Computed values

* TaFeB (P-62m), double counting: fixed, kelvin: 600: r²SCAN+DMFT at 600 K with a fixed double counting, paramagnetic energy gap from paramagnetic DMFT 0.0 eV
* ordered Hf0.0625Zr0.9375O2 (P1): r2SCAN modulus of rigidity (G) 92 GPa, modulus of elasticity in tension 238 GPa
* Te2O5 (P2_1): r2SCAN atomic volume 14.2 Å³/atom [experiment: volume 13.85 Å³/atom (diffraction)]
* Cs4TlI5 (I4): HSE06 calculated smallest direct gap 4.31 eV, calculated fundamental gap including spin–orbit effects 3.84 eV
* trigonal ZrMo2O8 (P-31c): r²SCAN+rVV10 formation energy from the elements -2.54 eV atom⁻¹
* MgTiTeO6 (P42nm): r²SCAN+U formation energy from the elements -2.37 eV atom⁻¹
* K4Be3O5 (C2/c), neutral O vacancy: r2SCAN change in total cell magnetization due to one vacancy 0.00 μ_B
* LaIn4 (Cmmm): r2SCAN average vacancy-set energy 0.67 eV